Computed values

We ran rSCAN on Ag2Ga2SSe3 (C2, monoclinic) and found that its calculated E_gap is 0.98 eV.

We ran PBEsol+D3(BJ) on AsCl2PSn2 (Pm, monoclinic) and found that its calculated E_gap is 1.49 eV.

Experimentally, Mo0.5W0.5Se2 (monolayer, P63/mmc) has an optical gap of 1.57 eV (monolayer, 300 K, photoluminescence). We ran HSE06@PBE on an atomically thin sheet of MoSe4W (Pmmn, orthorhombic) (2-layer slab) and found that its calculated E_gap is 1.68 eV.

In the lab, bulk ITl (Cmcm) shows a band gap of 2.8 eV. When an atomically thin sheet of yellow ITl (3-layer slab) is calculated with HSE06@PBE, the calculated E_gap is 2.74 eV.

When Bi2GeSeTe3 (R3m, rhombohedral) is calculated with vdW-DF-C09, the calculated E_gap is 0.00 eV.

When Gd8O8Se3S (P-3m1) is calculated with PBE, the calculated E_gap is 1.50 eV.

We ran r²SCAN+rVV10 on an atomically thin sheet of Ga2SSe (P63mc, hexagonal) (4-layer slab) and found that its calculated E_gap is 1.65 eV.

We ran HSE06 on rocksalt HK and found that its calculated E_gap is 4.52 eV.

We ran PBE0@PBE on the (010) surface of AlB2GaN4 (Cm, monoclinic) (film 4.2 angstroms in thickness) and found that its calculated E_gap is 3.50 eV.

When the (11-20) surface of C2HfSi (R3m, rhombohedral) (film 9.8 angstroms in thickness) is calculated with HSE06@PBE, the calculated E_gap is 1.51 eV.

When the (010) surface of Al3As3GaSb (Cm, monoclinic) (film 10.2 angstroms in thickness) is calculated with LDA, the calculated E_gap is 0.57 eV.

When the (11-20) surface of Al2As3Ga (P3m1, trigonal) (film 6.0 angstroms in thickness) is calculated with HSE06@PBE, the calculated E_gap is 0.86 eV.

When LuNbO4 (P21, monoclinic) is calculated with HSE06@PBE, the calculated E_gap is 4.93 eV.

We ran PBEsol on AlCu4 (R-3m, rhombohedral) and found that its calculated E_gap is 0.00 eV.

When AlAs3Ga2In2P2 (Cm, monoclinic) is calculated with HSE06@PBE, the calculated E_gap is 1.37 eV.

When the (10-10) surface of COTi2 (R-3m, rhombohedral) (film 3.5 angstroms in thickness) is calculated with PBEsol, the calculated E_gap is 0.00 eV.

Experimentally, MoTe2 (P63/mmc) has an optical gap of 1.1 eV (monolayer, direct). We ran PBE on a sheet of 2H-MoTe2 (P63/mmc) (1 layer) and found that its calculated E_gap is 1.12 eV.

When a (100) film of NaHS (about 11 Å thick (on the ordered crystal's own axes), with Li for the outermost Na) is calculated with LDA, the calculated E_gap is 2.78 eV.

We ran PBEsol on the (010) surface of Ge2SeTe (Cm) (6.1 Å film) and found that its calculated E_gap is 0.47 eV.

We ran r²SCAN+rVV10 on the (10-11) surface of GeSb2Se2Te2 (R-3m, rhombohedral) (film 7.1 angstroms in thickness) and found that its calculated E_gap is 0.00 eV.

We ran optB88-vdW on WZrTe4 (Pmn21) and found that its calculated E_gap is 0.00 eV.

We ran PBE+D3 on the (100) surface of Al2AsGaSb2 (Imm2, orthorhombic) (film 10.7 angstroms in thickness) and found that its calculated E_gap is 0.74 eV.

We ran revPBE+D3(BJ) on Al4AsP3 (R3m, rhombohedral) and found that its calculated E_gap is 1.41 eV.

We ran PBEsol on Co2HfSi2 (I4/mmm, tetragonal) and found that its calculated E_gap is 0.00 eV.